Calculated properties

MoNbSe2Te2 (P-6m2, No. 187), point defect Sb_Nb, 1 in every 4 substituted by r²SCAN+rVV10 (remark: doubtful) → density of states within about 0.4 eV of the Fermi energy 0.297 states/eV per atom
AsGa2N (R3m, No. 160), point defect S_As, 1 in every 7 substituted by vdW-DF-C09 → density of states within about 0.4 eV of the Fermi energy 0.107 states/eV per atom
CoNi3Si8 (Cmmm, No. 65) by AM05 → density of states within about 0.4 eV of the Fermi energy 0.193 states/eV per atom
BInSb2 (P-4m2, No. 115), point defect Ge_In, 1 in every 8 substituted by DFT-PBE (remark: doubtful) → density of states within about 0.4 eV of the Fermi energy 0.185 states/eV per atom
Ni by WC → density of states within about 0.4 eV of the Fermi energy 1.530 states/eV per atom, spin polarization near EF -71.36 %, highest spin magnetic moment among all atomic sites 0.705 Bohr magnetons; vs observed: ordered moment 0.62 μB (for Ni, neutron scattering)
TiTaC2 (P2/m) by DFT-PBEsol → density of states within about 0.4 eV of the Fermi energy 0.285 states/eV per atom
TiNbO4 (P-421m) by DFT-PBEsol → density of states within about 0.4 eV of the Fermi energy 0.522 states/eV per atom
MoS4Zr (P-6m2, No. 187), point defect Zr_Mo^{0}, 24 atoms per supercell by r²SCAN+rVV10 (remark: doubtful: the average over energy may be far from the value at the Fermi level itself, and can even change the other way) → density of states within about 0.4 eV of the Fermi energy 0.291 states/eV per atom